Calculated properties

formula & symmetry & system & theory & remark & result & measured \\
\hline
wurtzite InSb & - & ε$_{biax}$ = +1% in the (0001) plane & AM05 & - & lowest optical phonon at the zone centre (negative if imaginary) 32.28 cm⁻¹ & - \\
CdZnS$_2$ & P6$_3$mc & - & MACE-MPA-0+D3(BJ) (machine-learned potential) & - & energy of formation -0.75 eV per atom & - \\
Ga2PAs & P3m1 & +0.8% uniaxial strain along [0001] & PBEsol & - & calculated band gap 0.70 eV & unstrained Ga2PAs (alloy, F-43m): band gap = 2.0 eV (300 K) \\
HfSiC$_2$ & P6$_3$mc & - & PBEsol & doubtful: it includes the strain energy of another functional's geometry & energy of formation -0.04 eV per atom & - \\
CaSnZr2O6 & P4/mmm & at 4 GPa & PBE0@PBE & - & calculated band gap 4.76 eV & - \\
CoMgCr4O8 & F-43m & - & LDA+U & not the ground state & net moment 1.07 μB per atom & - \\
thortveitite-type In$_2$Si$_2$O$_7$ & - & - & PBE & doubtful & hole mass (harmonic mean over directions) 5.843 m_e & - \\
Y$_3$CdAlS$_7$ & P6$_3$ & ε$_{biax}$ = +0.75% in the (0001) plane & PBE & doubtful & hole mass (harmonic mean over directions) 0.877 m_e & - \\
CaMg$_2$Bi$_2$ & P$\bar{3}$m1 & - & PET-OMAD-S (machine-learned potential) & - & shear modulus (Hill average) 23.86 GPa; Young's modulus (Hill average) 58.45 GPa; elastic constant C11 68.31 GPa; elastic constant C12 22.65 GPa; elastic constant C13 19.01 GPa; elastic constant C33 61.57 GPa & - \\
Ti$_4$ZnPbC$_2$ & P$\bar{6}$m2 & - & MACE-MPA-0 (machine-learned potential) & - & shear modulus (Hill average) 73.41 GPa; Young's modulus (Hill average) 187.9 GPa; elastic constant C11 267.7 GPa; elastic constant C12 117.2 GPa; elastic constant C13 85.03 GPa; elastic constant C33 196.7 GPa & - \\
Zr$_3$CN$_2$ & C2/m & 50% unlike-species pairs, C2/m ordering & PBEsol & - & volume 12.1 Å³ per atom & - \\
VWO5 & Pmn21 & - & PBE & doubtful & largest spin moment on one atom 0.537 μB & - \\
ZrSiO$_4$ & I4$_1$/amd & - & PBE0@PBE & - & calculated smallest direct gap 7.797 eV & - \\
Co$_2$Pd & P$\bar{3}$m1 & (0001) in-plane biaxial strain of -3%, no out-of-plane cell relaxation & PBEsol & - & mean distance to the nearest neighbour 2.415 Å; shortest distance from Pd to its first shell of neighbours 2.510 Å; longest distance from Pd to its first shell of neighbours 2.606 Å & - \\
MoReS$_2$Te$_2$ & P$\bar{6}$m2 & - & PBE+D3(BJ) & - & lattice constant a 3.367 Å; lattice constant c 12.61 Å; density 8.066 g/cm³; mean distance to the nearest neighbour 2.549 Å & - \\
Sb$_2$S$_3$ & - & ultrathin sheet, in-plane strain: +2%, biaxial & BLYP+D3 & - & ionization potential 5.82 eV & - \\